Computed values

At the r2SCAN+SOC level, a thin (110)-oriented layer of LaSe (~8 Å thick, outermost La replaced by Lu) shows a work function of 3.20 eV.

According to DFT-PBE, C40 TaGe₂ has a volume of 16.5 Å³/atom. In experiments on it, the volume is 15.79 Å³/atom (diffraction).

According to WC, the (100) surface of FeCoNi in I4mm (4.9 Å film) has a work function of 4.08 eV.

According to DFT-PBEsol, the (11-20) surface of Mg2AsI in P3m1 (4.1 Å film) has a surface energy of 0.40 J/m2.

According to DFT-PBEsol, the MoSi2-type CuHf₂ (1 1 0) surface in I4/mmm (11.0 Å slab) (remark: doubtful: it includes the strain energy of another functional's geometry) has a surface energy of 2.11 J/m2.

At the PW91 level, the tetragonal In₃P₂Sb (1 0 0) surface in I4̄m2 (4.3 Å slab) (remark: doubtful: it includes the strain energy of another functional's geometry) shows a surface energy of 0.38 J/m2.

According to PET-OMAD-S (machine-learned potential), orthorhombic ZrSi₂ in Fddd has a formation energy of -0.66 eV/atom. Experiment gives ZrSi2 (C49, Cmcm) a formation enthalpy of -151 kJ/mol (298 K).

At the DFT-r2SCAN level, a neutral C-site vacancy (site 1 of 4) in trigonal MoSi₃C₄ in P3m1 (supercell size: 32 atoms) (remark: doubtful: the average over energy may be far from the value at the Fermi level itself, and can even change the other way) shows a density of states within about 0.4 eV of the Fermi level of 0.298 states/eV per atom.

According to DFT (LDA), the NiAs-type NiTe (101̄0) surface (6.9 Å slab) has a density of states within about 0.2 eV of the Fermi level of 0.580 states/eV per atom.

According to DFT-r2SCAN, face-centered cubic Yb has a volume of 38.8 Å³/atom. Measurements on it find a volume of 41.28 Å³/atom (diffraction).

At the DFT-PBE level, a (111) film of W (about 7 Å thick, with Au for the outermost W) shows a density of states within about 0.2 eV of the Fermi level of 0.920 states/eV per atom.

At the DFT-PBE level, monoclinic Pt₃PdGeSi₃ in Pm shows a volume of 15.7 Å³/atom.

According to DFT-PBEsol, In substituting for Si (site 1 of 2) in TaNbSi2C4 in P3m1 (1 in 8) has a lattice constant a of 3.249 Å, a lattice constant c of 10.94 Å, a mean distance from the doped site to its 4 nearest neighbours of 2.181 Å and a change in volume per atom of 2.673 %.

At the MACE-MPA-0 (machine-learned potential) level, the monoclinic AlIn₄P₄Sb (0 1 0) surface in Cm (8.4 Å slab) shows a surface energy of 0.51 J/m2.

At the DFT-PBEsol level, a neutral Eu interstitial in EuSn3 in P4/mmm (32-atom cell) shows a largest shift of a host atom of 0.558 Å.

At the DFT-PBE level, a neutral Ti-site vacancy (site 3 of 3) in orthorhombic IrTi₃Si₄ in Pmc2₁ (supercell size: 32 atoms) shows a mean outward shift of the defect site's first shell of neighbours of -0.120 Å and a largest shift of a host atom of 0.193 Å.

According to PBE+D3(BJ), rhombohedral InSbSeTe₂ in R3m has a formation energy of -0.21 eV/atom.

According to DFT-PBE, the monoclinic IrTiSi₂ (0 1 0) surface in P2₁/m (4.0 Å slab) has a work function of 4.84 eV.

According to DFT-PBE, rhombohedral SnZn₂Cd₂Ge₃O₁₂ in R3 has an energy of mixing from CdZnSn2O6 and CdZnGe2O6 in the R3 structure of 11.56 meV/atom.

According to DFT-PBEsol, orthorhombic Ga₂InP₃ in Imm2 (ε_biaxial = -1%, strain plane (001) in the ordered-cell basis) has a lattice constant a of 3.897 Å, a lattice constant b of 11.71 Å and a lattice constant c of 5.648 Å.

At the rev-vdW-DF2 level, rhombohedral GeBiSbSe₄ in R3m shows a calculated widest gap near the Fermi level of 0.242 eV and a calculated gap between filled and empty levels of 0.242 eV.

According to MS2, neutral antisite Ge on the Si sublattice (site 2 of 4) in trigonal ordered Si₀.₅Ge₀.₅ in P3m1 (Ge-rich limit, 32-atom supercell) (remark: doubtful: it includes the strain energy of another functional's geometry) has a formation energy of 0.08 eV.

According to DFT-PBEsol, the trigonal AlGa₂InSb₄ (112̄0) surface in P3m1 (11.0 Å slab) has an ionization potential of 4.77 eV.

According to DFT-PBE, tetragonal MoH in P4₂/mmc has a density of states within about 0.4 eV of the Fermi level of 0.564 states/eV per atom.

At the DFT-PBEsol level, a neutral Si interstitial in trigonal CdSiMoO₆ in P312 (supercell size: 27 atoms) (remark: doubtful) shows a net spin moment of the cell of 4 μB and a largest spin moment on one atom of 1.057 μB.

At the DFT (LDA) level, the monoclinic TiHfGeSi₃ (1 0 0) surface in C2 (6.4 Å slab) shows a work function of 4.36 eV.

At the HSE06@PBE level, a free-standing 2D crystal of orthorhombic MoWSe₃Te in Pmn2₁ (2 ML) (remark: doubtful) shows an electron affinity of 3.96 eV.

At the DFT-r2SCAN level, the rhombohedral CoPtO₂ (112̄0) surface in R3̄m (7.0 Å slab) shows a surface energy of 1.68 J/m2.

According to DFT (LDA), monoclinic NiRu in C2/m has a lattice constant a of 8.488 Å, a lattice constant b of 2.574 Å, a lattice constant c of 4.350 Å, a density of 11.36 g/cm³, a mean distance to the nearest neighbour of 2.501 Å and a β of the conventional cell of 100.5 °.

According to DFT-PBE, monoclinic SnPb₂HgS₄ in P2/m (remark: doubtful: the cell and its end members may not have kept one structure) has an energy of mixing from Pb3SnS4 and Hg3SnS4 in the Cmmm structure of 25.06 meV/atom.

At the HSE03 level, In4As3P in P-43m shows a calculated band gap of 0.28 eV.

According to PBE+D3(BJ), a Sb-on-Se substitution in trigonal ordered WS₁.₅Se₀.₅ in P3̄m1 (1 out of 6) (remark: doubtful: the moment doesn't fit the electron count, so bands are partly filled on this k-mesh) has a net spin moment of the cell of 0.766 μB and a largest spin moment on one atom of 0.107 μB.